DFT results

Calculations on Zn₂GaAl₃O₈ in #166 with PBE0@PBE yield a computed band gap of 6.24 eV. Calculations on GaSc₄Al₂N₇ in #107 with LAK yield a mean electron mass of 0.32 electron masses. Calculations on Hf₂Si₄C₃Ge₃ in #156 with PBE (remark: doubtful: it includes the strain energy of another functional's geometry) yield an energy of formation of 0.06 eV per atom. Calculations on Mn₃SSe₂ in #12 (+3% biaxial strain parallel to (010)) with PBEsol yield a lattice constant a of 6.545 Å, a lattice constant b of 10.86 Å, a lattice constant c of 3.776 Å, a density of 5.355 g/cm³, a mean distance to the nearest neighbour of 2.576 Å and a shortest distance from S to its first shell of neighbours of 2.521 Å. Calculations on Cs₄PbCl₆ in #167 ((112̄0)-plane biaxial strain: -2.4%, cell clamped out of plane) with PBE (remark: doubtful) yield a hole mass (harmonic mean over directions) of 4.693 m_e. With rev-vdW-DF2, we obtain for WMo₃Se₂Te₆ in #8 (-1.5% [010] uniaxial strain) a lattice constant a of 28.50 Å, a lattice constant b of 3.425 Å, a lattice constant c of 6.034 Å, a density of 8.028 g/cm³, a mean distance to the nearest neighbour of 2.636 Å and a shortest distance from W to its first shell of neighbours of 2.546 Å. With PBEsol, we obtain for Na₄MgCd in #97 a density of states within about 0.2 eV of the Fermi level of 0.465 states/eV per atom. In experiments on unstrained InSb (zinc blende, F-43m), the highest zone-centre phonon is 180 cm⁻¹ (Raman spectroscopy). With PBE, we obtain for wurtzite InSb (-1.6% biaxial strain parallel to (0001)) (remark: without LO-TO splitting) a top optical phonon of 172 cm⁻¹.